Calculated properties

Formula & Space group & Case & Method & Remark & Result & experiment \\
\hline
cubic LaH$_{2}$ & - & (001) biaxial strain, ε = +3% & SevenNet-0 (machine-learned potential) & without LO-TO splitting & top zone-centre optical mode 701 cm^-1 & - \\
tetragonal ReW$_{3}$ & P4$_{2}$/mmc, no. 131 & - & r2SCAN meta-GGA & - & cell volume per atom 15.8 Å³/atom & - \\
TaRuN & P4/nmm & - & PET-OMat-S (machine-learned potential) & - & B$_{0}$ 285 GPa & - \\
anatase (TiO$_{2}$) & - & - & r2SCAN meta-GGA & - & a 3.786 angstrom; c 9.591 angstrom; density ρ 3.858 g/cc; avg. NN distance r$_{NN}$ 1.937 angstrom & a = 3.785, c = 9.513 Å (anatase, powder, diffraction database), density 3.894 g/cm³ (anatase, 298 K, X-ray density from lattice parameters) \\
hexagonal RuTi$_{2}$C & P6$_{3}$/mmc, no. 194 & - & MACE-MPA-0 (machine-learned potential) & - & modulus of rigidity (Hill average) 48.05 GPa; Hill-averaged Young's modulus 132.6 GPa; second-order elastic constant C$_{11}$ 313.4 GPa; second-order elastic constant C$_{12}$ 136.3 GPa; second-order elastic constant C$_{13}$ 112.1 GPa; second-order elastic constant C$_{33}$ 301.0 GPa & - \\
rhombohedral NbAlC$_{2}$ & R$\bar{3}$m, no. 166 & - & DFT (PBEsol) & - & second-order elastic constant C$_{13}$ 132.4 GPa; second-order elastic constant C$_{33}$ 444.6 GPa; second-order elastic constant C$_{44}$ 92.64 GPa; direction-averaged ω$_{p}$ 4.878 eV; ab-plane unscreened plasma frequency 5.022 eV; c-axis Drude plasma frequency 4.575 eV & - \\
rhombohedral AlH$_{3}$ & R$\bar{3}$c, no. 167 & (10$\bar{1}$0) biaxial strain, ε = -1% & r2SCAN meta-GGA & - & calculated bandgap energy 3.22 eV & unstrained AlH3 (R-3c): optical gap 3.72 eV (powder, UV-vis diffuse reflectance absorption edge) \\
Ru3Pd & Pm-3m & - & DFT (PBE) & - & cell volume per atom 14.1 Å³/atom & - \\